crystal  symmetry  system  theory  remark  result  experiment
tetragonal CoMn  P4/mmm  biaxial ε∥ = -1%, (110) plane  DFT (PBEsol)  -  lattice parameter a 2.413 Å; length of lattice vector c 3.434 Å; crystallographic density Dx 9.460 g/cm^3; average nearest-neighbor distance 2.408 Å; minimum first-shell coordination distance d_min of Co 2.408 Å; longest Co bond length in the first coordination shell 2.433 Å  -
monoclinic SSe3Sn2  P2/m  biaxial ε∥ = +2.4%, (001) plane  optB88-vdW  doubtful: the gap is so narrow that the bands may be inverted  average electron effective mass 0.07 mₑ  -
tetragonal Ca2CdF8Sn  P4mm  -  PBE+D3(BJ)  -  heat of formation -2.9 eV/atom  -
In3Se2S  -  sheet, +0.5% biaxial strain in its plane  DFT (PBEsol)  doubtful  ionization energy 6.2 eV  -
BiSb  R3m  +4.5% biaxial strain in the (11-20) plane  DFT (PBEsol)  without LO-TO splitting  highest Γ-point phonon frequency 123 cm-1  -
monoclinic C2HfMoN2Zr2  Cm  -  r2SCAN meta-GGA  -  computed bandgap 0.0 eV  -
orthorhombic CaMgO6Ti2  Imm2  -  rigid-ion Morse (force field)  -  lowest zone-centre optic mode frequency (negative when imaginary) 81.65 cm-1  -
monoclinic Li2MnO6Si2  C2/c  -  PBE+U  -  largest single-site spin moment (m_max) 4.610 μ_B  -
orthorhombic As5Ta3  Pmmm  at 4 GPa  r2SCAN meta-GGA  -  lattice parameter a 3.239 Å; lattice constant b 4.435 Å; length of lattice vector c 9.255 Å; crystallographic density Dx 11.46 g/cm^3; average nearest-neighbor distance 2.704 Å; minimum first-shell coordination distance d_min of Ta 2.628 Å  -
monoclinic HgMg5STe5  Cm  -  GLLB-SC  -  average electron effective mass 0.22 mₑ  -
tetragonal Al2Ni3  P4/mmm  -  DFT (PBEsol)  -  cell volume per atom 11 A^3/atom  -
Sn2GeSi  C2/m  +4.5% biaxial strain in the (100) plane, other dimensions held  HSE06 hybrid DFT  -  computed bandgap 0.0 eV  -
monoclinic HfIn2O7Si  Cm  -  DFT-LDA  doubtful: it includes the strain energy of another functional's geometry  heat of formation -2.7 eV/atom  -
rhombohedral Co3Fe3Ge4Li  R3m  under biaxial strain of +1% in the (11-20) plane, other dimensions fixed  DFT (PBE)  -  average nearest-neighbor distance 2.435 Å; minimum first-shell coordination distance d_min of Ge 2.405 Å; longest Ge bond length in the first coordination shell 2.586 Å  -
β-MoSi2  P6222  -  HSE06 hybrid DFT  -  computed bandgap 0.6 eV  -
cubic Au  Fm-3m  -  DFT-LDA  -  N(E) within ~0.2 eV of EF 0.280 states/eV per atom; average Fermi velocity 13.46 10⁵ m/s; G_VRH 25.30 GPa; E_Hill 72.76 GPa; C11 214.1 GPa; C12 186.3 GPa  shear modulus 27 GPa (approximate value), Young's modulus 77 GPa (298 K, commercially pure), C11 196 GPa (single crystal), C12 157 GPa (fcc)
rock-salt MgSe  -  -  MACE-MPA-0 (machine-learned potential)  -  compression modulus 62 GPa  bulk modulus 62.8 GPa (powder, energy-dispersive X-ray diffraction under pressure)
trigonal AlBaHSi  P3m1  biaxial ε∥ = -0.5%, (0001) plane  PET-MAD-S 1.6 (machine-learned potential)  -  strain energy per atom 0.422 meV per atom; mean in-plane stress σ∥ (positive = tensile) -0.640 GPa  -
alpha-MnS  Fm-3m  -2.4% biaxial strain in the (001) plane  DFT (PBE)  not the ground state  cell volume per atom 16 A^3/atom  unstrained MnS (Fm-3m): volume 17.82 Å³/atom (diffraction)
trigonal AlInN3Sc  P3m1  -  DFT (PBEsol)  -  computed bandgap 1.6 eV  -
monoclinic Al3As4Ga  Cc  -  PBE0@PBE  -  computed bandgap 2.7 eV  Ga0.25Al0.75As (alloy, F-43m): band gap 2.0 eV (300 K, indirect, Schottky barrier photoresponse)
monoclinic AgTaW3  Cm  uniaxial strain ε = -1% along [001]  DFT (PBEsol)  doubtful: the average over energy may be far from the value at the Fermi level itself, and can even change the other way  N(E) within ~0.2 eV of EF 0.634 states/eV per atom  -
tetragonal Hg3SeTe3Zn  P4/mmm  -  PET-OMat-S (machine-learned potential)  -  cell volume per atom 27 A^3/atom  -
NbSi3C4  P3m1  -  PET-OMat-S (machine-learned potential)  -  cell volume per atom 11 A^3/atom  -